C5H9NO2PbS (P21): calculated and measured properties

Volume. Calculations give 9.67 Å³/atom with r2SCAN+rVV10. In the lab it is 9.93 Å³/atom (123 K, diffraction).